DFT results

Crystal; Symmetry; Method; Result; experiment
Ba2Sr2Au4As3P; #5; r2SCAN meta-GGA; "calculated density 7.942 g/cc; mean nearest-neighbor separation 2.805 Å; cell parameter a 6.325 Å; cell length b 15.61 Å; length of lattice vector c 6.326 Å; conventional unit cell angle β 90.50 °"; -
MnCoFePt5Pd2Ni2; #6; DFT (PBEsol); "calculated density 15.15 g/cc; mean nearest-neighbor separation 2.589 Å; cell parameter a 4.628 Å; cell length b 2.691 Å; length of lattice vector c 12.99 Å; conventional unit cell angle β 90.68 °"; -
Ti3Co3NiPtAl2; #8; r2SCAN meta-GGA; "calculated density 7.835 g/cc; mean nearest-neighbor separation 2.530 Å; cell parameter a 12.65 Å; cell length b 4.195 Å; length of lattice vector c 5.215 Å; conventional unit cell angle β 105.8 °"; -
Sc3Mn2IrSnGe2; #38; r2SCAN meta-GGA; "calculated density 7.132 g/cc; mean nearest-neighbor separation 2.672 Å; cell parameter a 4.161 Å; length of lattice vector c 6.595 Å; mean Ge–neighbor distance (9 nearest neighbors) 2.777 Å; mean Sn–neighbor distance (9 nearest neighbors) 2.771 Å"; -
SnReS3Se; #12; r2SCAN+D3(BJ); "calculated density 6.351 g/cc; mean nearest-neighbor separation 2.442 Å; cell parameter a 24.76 Å; cell length b 3.332 Å; length of lattice vector c 6.274 Å; conventional unit cell angle β 104.1 °"; -
antimony arsenide; #44; r2SCAN+D3(BJ); "calculated density 6.431 g/cc; mean nearest-neighbor separation 2.685 Å; mean Sb–neighbor distance (6 nearest neighbors) 2.960 Å; mean As–neighbor distance (6 nearest neighbors) 2.960 Å"; SbAs (allemontite, R-3m): density 6.277 g/cm³ (calculated from lattice constants, X-ray density)
SnGeTe4; #82; DFT (PBEsol); "calculated density 5.782 g/cc; mean nearest-neighbor separation 2.637 Å; cell parameter a 5.933 Å; length of lattice vector c 11.45 Å; mean Te–neighbor distance (2 nearest neighbors) 2.697 Å"; -
NbPtGe; #62; r2SCAN meta-GGA; "calculated density 12.45 g/cc; mean nearest-neighbor separation 2.525 Å; cell parameter a 6.519 Å; cell length b 3.909 Å; length of lattice vector c 7.547 Å; mean Pt–neighbor distance (12 nearest neighbors) 2.839 Å"; a = 6.447, b = 3.927, c = 7.502 Å (powder XRD, on the paper's own axes)
Sc3Fe2RuSi3; #38; DFT (PBEsol); "calculated density 5.520 g/cc; mean nearest-neighbor separation 2.482 Å; cell parameter a 3.382 Å; cell length b 11.45 Å; length of lattice vector c 6.714 Å; mean Ru–neighbor distance (4 nearest neighbors) 2.509 Å"; -
Pt12Al3Ga; P-42m; r2SCAN meta-GGA; "calculated density 17.44 g/cc; mean nearest-neighbor separation 2.597 Å; cell parameter a 5.486 Å; length of lattice vector c 7.884 Å; mean Al–neighbor distance (12 nearest neighbors) 2.762 Å; mean Ga–neighbor distance (12 nearest neighbors) 2.771 Å"; -
Bi4TeS5; #31; HSE06+D3; "calculated density 6.948 g/cc; mean nearest-neighbor separation 2.674 Å; cell parameter a 4.035 Å; cell length b 11.76 Å; length of lattice vector c 11.32 Å; mean S–neighbor distance (3 nearest neighbors) 2.770 Å"; -
SiGeC2; Pmn21; r2SCAN meta-GGA; "calculated density 4.458 g/cc; mean nearest-neighbor separation 1.899 Å; cell parameter a 3.149 Å; cell length b 5.442 Å; length of lattice vector c 5.423 Å; mean Si–neighbor distance (4 nearest neighbors) 1.903 Å"; -